Calculated properties

crystal & symmetry & system & method & remark & result & measured \\
\hline
HgZn4Te5 & R3m & (11-20) surface, 4.4 Å film & GGA-PBEsol & - & electron affinity χ 3.34 eV & - \\
Mn5Fe & - & (010)-cut slab, thickness ~11 Å, V replacing the outermost Mn atoms & GGA-PBEsol & doubtful & maximum local spin moment 0.580 μB & - \\
Rb2MoO2S2 & C2/c & (001) surface, 8.4 Å film & sX-LDA & - & ionisation energy 6.33 eV & - \\
RhPd2In4 & I4/mmm & neutral In vacancy, 28-atom cell, from the pure elements & r²SCAN+SOC & doubtful: it includes the strain energy of another functional's geometry & formation energy E_f 1.22 eV & - \\
In6AlN7 & R3m & Ga substituting for Al, 1 in 4 & HSE & - & theoretical widest gap in the density of states around EF 0.801 eV; theoretical occupied-unoccupied gap 0.801 eV & - \\
Pt2Cu & Cmcm & - & HSE & doubtful: it includes the strain energy of another functional's geometry & formation enthalpy -0.16 eV atom⁻¹ & - \\
tetragonal PtS & - & - & r²SCAN & - & unit-cell edge length a 3.496 angstrom; c 6.111 angstrom; crystallographic density Dx 10.10 g/cc; mean nearest-neighbour (NN) spacing 2.322 angstrom; mean separation ⟨d⟩ between platinum and its 4 closest neighbors 2.322 angstrom & a = 3.47, c = 6.11 Å (X-ray powder diffraction), density 10.254 g/cm³ (cooperite, 298 K, X-ray diffraction) \\
Mn2Zn5 & C2/c & (100) surface, thickness t = 11.7 Å & GGA-PBEsol & not the ground state & surface energy per unit area 1.35 J/m² & - \\